Computed values

RuCoO3 (R-3) was studied in r²SCAN (remark: doubtful: it includes the strain energy of another functional's geometry), where its formation energy equals -1.09 eV per atom.

La2Y2PtCu3 (Pmm2) (Pmm2 order with 50% unlike pairs) was studied in r²SCAN, where its average DOS within approximately ±0.4 eV of the Fermi level equals 0.806 states/eV per atom and its energy difference ΔE with respect to the Pmm2 arrangement having 75% dissimilar-atom pairs equals -4.595 meV/atom.

SbGaS<sub>3</sub> (R3m) was studied in r2SCAN0, where its calculated band gap E<sub>g</sub> equals 1.81 eV.

FeMn<sub>2</sub>PtNi<sub>4</sub> (Pmmm) was studied in PBEsol (remark: not the ground state; doubtful: it relaxed to a cell whose proportions differ from the given one's by over 8%), where its average DOS within approximately ±0.2 eV of the Fermi level equals 1.096 states/eV per atom, its degree of spin polarisation around E<sub>F</sub> equals 28.41 %, its Voigt–Reuss–Hill shear modulus equals 95.84 GPa, its Young's modulus E in the Hill approximation equals 246.6 GPa, its largest local magnetic moment (spin contribution) equals 2.936 μB and its ν (Hill average) equals 0.287.

Pt1 Se3 Te1 V1 (C2/m, #12) was studied in LDA, where its net magnetic moment μ equals 0.21 Bohr magnetons per atom.

Ca<sub>2</sub>BiNbO<sub>6</sub> (C2/m) (-3% strain applied along the [010] axis) was studied in HSE06, where its atomic volume equals 13.7 Å3/atom.

Sn<sub>3</sub>Bi<sub>2</sub>Se<sub>3</sub>Te<sub>3</sub> (C2/m) ((010) biaxial strain, ε<sub>∥</sub> = +3%, ε<sub>⊥</sub> = 0) was studied in HSE06, where its average DOS within approximately ±0.4 eV of the Fermi level equals 0.217 states/eV per atom.

potassium hexabromotitanate(IV) (I4/m) was studied in LDA, where its formation energy equals -1.78 eV per atom. In the lab, K2TiBr6 (phase not stated) shows a formation enthalpy of -1493 kJ/mol.

Within r²SCAN, Pd<sub>3</sub>AgCu<sub>4</sub>In<sub>4</sub> (P3m1) is found to have an average DOS within approximately ±0.4 eV of the Fermi level of 0.314 states/eV per atom.

Within PBEsol, PtPd7 (Cmmm) (-1.5% uniaxial strain along [001]) is found to have a calculated band gap E<sub>g</sub> of 0.00 eV.

Within PBEsol, beta-cristobalite silicon(IV) oxide (I-42d) ((100) biaxial strain, ε<sub>∥</sub> = +2.4%, ε<sub>⊥</sub> = 0) is found to have a calculated band gap E<sub>g</sub> of 5.61 eV. Experiment gives unstrained SiO2 (α-quartz, P3121) a band gap of 8.9 eV.

Within PBEsol, Au<sub>2</sub>InSb (P-1) is found to have an atomic volume of 21.4 Å3/atom.

Within PET-OMat-S (machine-learned potential), Cr3Ir (Pm-3n) (+1.5% biaxial strain in the (001) plane) is found to have an atomic volume of 12.8 Å3/atom. In the lab, unstrained Cr3Ir (Pm-3n) shows a volume of 12.85 Å³/atom (diffraction).

Within r²SCAN, TiHfN<sub>2</sub> (R-3m) (external pressure of 2 GPa) is found to have a unit-cell parameter a of 3.109 Å, a lattice constant c of 15.07 Å, a density of 10.04 g/cc, a mean nearest-neighbour distance of 2.182 Å, a distance from hafnium to the closest atom in its first coordination shell of 2.209 Å and a distance from Hf to its farthest first-shell neighbor of 2.209 Å.

RuP4 (C2221) was studied in WC, where its conduction-band effective mass equals 0.32 m_0.

Within optB88-vdW, Ba<sub>2</sub>BiNbO<sub>6</sub> (R3) (remark: doubtful: it includes the strain energy of another functional's geometry) is found to have a formation energy of -2.74 eV per atom.

neptunium(III) fluoride (P6<sub>3</sub>/m) was studied in PBEsol, where its formation energy equals -3.29 eV per atom.

Within r2SCAN+rVV10, Hf<sub>4</sub>TiS<sub>4</sub>Se<sub>6</sub> (P3m1) is found to have an atomic volume of 23.4 Å3/atom.

Within r²SCAN, TlSe-type InGaTe<sub>2</sub> (I4/mcm) (-3% equibiaxial strain in (100)) is found to have a lattice constant c of 6.581 Å, a density of 6.102 g/cc, a mean nearest-neighbour distance of 2.802 Å, a distance from tellurium to the closest atom in its first coordination shell of 2.639 Å, a distance from Te to its farthest first-shell neighbor of 2.639 Å and an ε<sub>⊥</sub> (normal to the (100) plane) of 2.904 %.

C<sub>7</sub>H<sub>8</sub>S (P2<sub>1</sub>) (external pressure of 6 GPa) was studied in SCC-DFTB+LJ (tight binding) (remark: doubtful), where its conduction-band effective mass equals 3.87 m_0.

Ti<sub>8</sub>Ge (I4/mmm) was studied in PBEsol, where its atomic volume equals 16.1 Å3/atom.

Within r²SCAN, TaWMo<sub>2</sub>Co<sub>12</sub> (P-6m2) (-1% equibiaxial strain in (0001)) is found to have a net magnetic moment μ of 0.39 Bohr magnetons per atom.

Within r2SCAN+SOC, Cs2UO2Cl4 (C2/m) (+3% biaxial strain in the (010) plane) is found to have a calculated band gap E<sub>g</sub> of 2.35 eV.

UMn2 (Imma) was studied in r²SCAN, where its atomic volume equals 13.9 Å3/atom. When it is measured, the volume is 15.13 Å³/atom (diffraction).